Compound & Space group & Functional & Result & measured \\
\hline
NbSeBr & #160 & r2SCAN+D4 & net magnetic moment μ 0.17 Bohr magnetons per atom & - \\
ZnMnWBr7 & C2 & r2SCAN+U+rVV10 & net magnetic moment μ 0.00 Bohr magnetons per atom & - \\
Ca3Mg & #123 & DFT-r2SCAN & density 1.61 g/cm³; E_compound − E_competing phases 15 meV/atom; energy of cohesion 2.02 eV/atom; density of states at the Fermi level 1.02 per eV per atom & - \\
SiO2 & #140 & DFT-r2SCAN & volume per atom 12.9 A^3/atom & SiO2 (P3221): volume 12.54 Å³/atom (diffraction) \\
LaSBr & #14 & DFT-r2SCAN & ion-clamped dielectric constant (r²SCAN) 4.92 & - \\
EuTa2O6 & #162 & r2SCAN+U, with Eu²⁺ and U = 5 eV & r2SCAN+U energy of the lowest unoccupied 4f state 13.4 eV; uppermost filled 4f level position calculated with r2SCAN + Hubbard U 2.8 eV & - \\
quadruple perovskite CaCu3Mn4O12 & - & DFT-r2SCAN & K0 232 GPa & - \\
Sr4Ca5Al8 & #187 & DFT-r2SCAN & largest site-resolved magnetic moment 0.11 Bohr magnetons; net magnetization 0.01 T; absolute DOS spin polarization at EF 8 %; FM stabilisation energy against the most favourable competing order 7.2 meV per magnetic atom & - \\